Task: estimate the vdW-DF-cx result for Ge2OF2 (space group C2/m).
Answer: V/N 15.6 Å3/atom

Q: What does MACE-MPA-0 (machine-learned potential) give for IrRu4 (space group #8) (+3% uniaxial strain along [010], other dimensions held)?
A: The ΔE vs. the undeformed cell is 24.99 meV/atom and the stress along the uniaxial loading direction (positive for tension) is 18.04 GPa.

Q: What does MACE-MPA-0+D3(BJ) (machine-learned potential) give for HfSi2O6 (space group C222)?
A: The V/N is 16.9 Å3/atom.

Task: estimate the MACE-MPA-0+D3(BJ) (machine-learned potential) result for ordered ZnS0.5Se0.5 (space group #160).
Answer: V/N 21.1 Å3/atom

Task: estimate the MACE-MPA-0 (machine-learned potential) result for NbO3Pb (space group #221).
Answer: V/N 14.0 Å3/atom

Task: estimate the PBE result for NbFeC (space group Pmma).
Answer: largest atomic spin magnetic moment 1.190 μB

Task: estimate the CHGNet 0.3.0 (machine-learned potential) result for BaCdPF (space group P4/nmm).
Answer: V/N 23.5 Å3/atom

Q: What does PBEsol give for Ni2Pd2GeSi3 (space group Pm) (on the lattice of Pt2Pd2GeSi3)?
A: The average nearest-neighbor distance is 2.394 Å and the ⟨d_NN⟩ (Ni site, 10-fold coordination) is 2.629 Å.

Task: estimate the revPBE result for ordered Hg0.5Zn0.5S (space group #156).
Answer: calculated bandgap energy 0.56 eV

Task: estimate the PBEsol result for LaIn2N3 (space group P-3m1).
Answer: D_calc 7.974 g/cc, average nearest-neighbor distance 2.407 Å, unit-cell edge length a 3.478 Å, lattice constant c 8.163 Å and ⟨d_NN⟩ (In site, 6-fold coordination) 2.392 Å

Task: estimate the LDA result for rutile O2Ti.
Answer: V/N 10.1 Å3/atom
When it is measured, the volume is 10.41 Å³/atom (diffraction).

Q: What does rev-vdW-DF2 give for Pb4Sb2S5Te2 (space group R-3m)?
A: The formation energy per atom is -0.49 eV/atom.

Q: What does PBEsol give for RbBe2BO3F2 (space group R32) (-3% uniaxial strain along [0001], other dimensions held)?
A: The calculated direct band gap is 6.257 eV.
Experiment gives unstrained RbBe2BO3F2 (R32) an optical gap of 8.18 eV (UV absorption edge).

Q: What does LDA give for MoNbReS8W (space group #25)?
A: The formation energy per atom is -0.98 eV/atom.

Task: estimate the PET-MAD-S 1.6 (machine-learned potential) result for CsKAgScCl6 (space group P4/nmm) (remark: without LO-TO splitting).
Answer: highest Γ-point phonon frequency 313 cm⁻¹

Q: What does PBE give for PdNi3GeSi3 (space group Pm) (+1% uniaxial strain along [010])?
A: The distance from Si to its farthest first-shell neighbor is 2.677 Å and the average Poisson strain is -0.454 %.

Task: estimate the PBE result for CuGaSSe (space group Cc) (+1.2% biaxial strain in the (100) plane).
Answer: ΔE vs. the undeformed cell 2.426 meV/atom and average in-plane normal stress (+ tensile, − compressive) 1.576 GPa

Q: What does PBEsol give for Li2AuSb (space group F-43m) (on the lattice of Li2AgSb)?
A: The density of electronic states g(E) within roughly 0.2 eV on either side of the Fermi level is 0.082 states/eV per atom.

Q: What does r2SCAN give for BN2Sc (space group #160)?
A: The m_e* is 1.39 m₀.

Q: What does PBEsol give for O4SiTi (space group #69)?
A: The unit-cell edge length a is 5.463 Å, the cell parameter along the b axis is 13.16 Å, the lattice constant c is 14.10 Å, the D_calc is 1.833 g/cc and the average nearest-neighbor distance is 1.680 Å.

Q: What does r2SCAN give for a 2D slab of ClNZr (+0.75% uniaxial strain in its plane, at right angles to a shortest lattice vector)?
A: The IP is 6.96 eV.

Q: What does PBEsol give for HfGeSi4O12 (space group C2) (at 9 GPa)?
A: The calculated direct band gap is 4.451 eV.

Task: estimate the GFN1-xTB (tight binding) result for Ti (space group #225).
Answer: isotropic shear modulus μ (Hill approximation) 60.68 GPa, VRH Young's modulus 160.6 GPa and energy relative to hcp -11.85 meV/atom
Measurements on Ti (P63/mmc) find a Young's modulus of 110 GPa (annealed). Measurements on Ti (α (hcp), P63/mmc) find a shear modulus of 42 GPa (polycrystal, 298 K).

Task: estimate the PET-OMat-S (machine-learned potential) result for CGeSi2 (space group #160) (-0.75% uniaxial strain along [11-20]).
Answer: V/N 15.3 Å3/atom